Pt$_{6}$TiY (space group P4/mmm), +3.38% [110]/[001] shear strain | r²SCAN+SOC | density of states N(E) averaged over approximately E$_{F}$ ± 0.2 eV: 0.490 states/eV per atom | strain energy E$_{s}$: 6.173 meV atom⁻¹ | shearing stress: 3.654 GPa
CaMgSb (space group I4/mmm) | DFT-LDA (remark: doubtful: it includes the strain energy of another functional's geometry) | ΔE$_{f}$: -0.8 eV per atom
Ir$_{7}$Ni$_{2}$Rh (space group P3m1) | r²SCAN (remark: doubtful: the average over energy may be far from the value at the Fermi level itself, and can even change the other way) | density of states N(E) averaged over approximately E$_{F}$ ± 0.2 eV: 1.320 states/eV per atom
ordered Cd$_{0.5}$Mg$_{0.5}$Se$_{0.5}$Te$_{0.5}$ (space group Pmn2$_{1}$) | DFT-LDA | electron effective mass m*: 0.11 m₀
Ru₂CeSb₂ (space group I4/mmm) | DFT-LDA | ΔE$_{f}$: -0.3 eV per atom
Pd2Pt2Al (space group I4/mmm), +3% uniaxial strain along [100] | r²SCAN | density of states N(E) averaged over approximately E$_{F}$ ± 0.2 eV: 0.942 states/eV per atom | axial stress under uniaxial loading (tensile positive): 2.936 GPa
O$_{2}$Si (space group P6$_{3}$22), uniaxial strain ε = -2% along [1$\bar{1}$00] | Vashishta (force field) | average volume per atom: 15 Å^3/atom; vs measured: unstrained O2Si (P3221): volume 12.56 Å³/atom (298 K, diffraction)
As$_{2}$BiIn (space group R3m) | r²SCAN+rVV10 | average volume per atom: 25 Å^3/atom